First-principles data

According to EAM (force field), ordered TaW$_{0.5}$Mo$_{1.5}$ [Amm2, no. 38] has a cell volume per atom of 16.4 Å³/atom.
At the PET-MAD-S 1.6 (machine-learned potential) level, MgZnO2 [R3m] shows a cell volume per atom of 11.8 Å³/atom.
At the GGA-PBEsol level, SnSi$_{2}$ [P$\bar{3}$m1, no. 164] shows a cell volume per atom of 24.5 Å³/atom.
According to PET-MAD-S 1.6 (machine-learned potential), yttrium phosphide [Fm$\bar{3}$m, no. 225] has a cell volume per atom of 23.0 Å³/atom. Experimentally, YP (Fm-3m) has a volume of 22.69 Å³/atom (diffraction).
At the PET-OMAD-S (machine-learned potential) level, SnSi$_{2}$Ge$_{3}$ [P3m1, no. 156] (+2.4% uniaxial strain along [1-100]) shows a cell volume per atom of 23.8 Å³/atom.
At the SevenNet-l3i5+D3(BJ) (machine-learned potential) level, CsCl-type CsAu [Pm-3m] (+2.4% uniaxial strain along [001]) shows a cell volume per atom of 38.8 Å³/atom. In experiments on unstrained CsAu (Pm-3m), the volume is 38.71 Å³/atom (diffraction).
According to GFN1-xTB (tight binding), ordered Sn$_{0.125}$Si$_{0.875}$ [P3m1, no. 156] (+1% biaxial strain in the (0001) plane) has a cell volume per atom of 23.4 Å³/atom.
According to PBE+D4, KLiTe2 [P63/mmc] has a cell volume per atom of 33.6 Å³/atom.
At the DFT-LDA level, ruthenium [Im$\bar{3}$m, no. 229] shows a cell volume per atom of 13.5 Å³/atom. In experiments on Ru (P63/mmc), the volume is 13.57 Å³/atom (diffraction).
At the GGA-PBEsol level, Zr3Cu [Pm-3m] (-1% uniaxial strain along [111]) shows a cell volume per atom of 19.2 Å³/atom.
According to GGA-PBE, MgCaF$_{4}$ [P4/mmm, no. 123] (+2% biaxial strain in the (100) plane) has a cell volume per atom of 12.4 Å³/atom.
At the GGA-PBE level, NbTa$_{2}$TiC$_{4}$ [Cm, no. 8] (+1.5% biaxial strain in the (010) plane) shows a cell volume per atom of 11.2 Å³/atom.
According to GGA-PBEsol, Sr$_{2}$BaO$_{3}$ [P$\bar{3}$m1, no. 164] (-3% uniaxial strain along [0001]) has a cell volume per atom of 17.9 Å³/atom.
According to GGA-PBE, Tm2Fe2CoGa9 [Cmcm] has a cell volume per atom of 15.8 Å³/atom.
According to PET-MAD-S 1.6 (machine-learned potential), GeSSe [Pc, no. 7] has a cell volume per atom of 26.2 Å³/atom.
According to GGA-PBE, ilmenite-type ZnSiO3 [R-3] has a cell volume per atom of 9.3 Å³/atom. In experiments on ZnSiO3 (C2/c), the volume is 11.05 Å³/atom (diffraction).